Computed values

Compound  Symmetry  System  Theory  Remark  Result  measured
In$_6$N$_3$PAs$_2$  P31m  under an applied pressure of 6 GPa  PET-MAD-S 1.6 (machine-learned potential)  without LO-TO splitting  ω$_{max}$(Γ) 542 cm⁻¹  -
Ba$_2$GeTe$_4$  P2$_1$/m  -  r2SCAN-L  -  calculated lowest direct bandgap 0.764 eV  -
CsRbMg$_2$P$_2$  P4mm  -  r2SCAN+D4+SOC  -  calculated bandgap energy 1.89 eV  -
TiMo$_2$Pt  F-43m  -  PBEsol  -  formation energy from the elements -0.24 eV atom⁻¹  -
CsBa$_2$O$_6$At  R-3  using the RbBa$_2$O$_6$At cell parameters  HSE06  -  calculated lowest direct bandgap 3.712 eV  -
Ba3Se2Te  P-3m1  on the lattice of Sr3Se2Te  PBEsol+D3  -  calculated bandgap energy 0.98 eV  -
Lu$_8$Si$_5$C  I-4  -  HSE12  -  volume 21.6 Å³ per atom  -
Cd$_5$SeTe$_4$  I-4m2  -  HISS  -  calculated lowest direct bandgap 1.755 eV  Cd5SeTe4 (alloy, F-43m): band gap 1.43 eV (photoluminescence)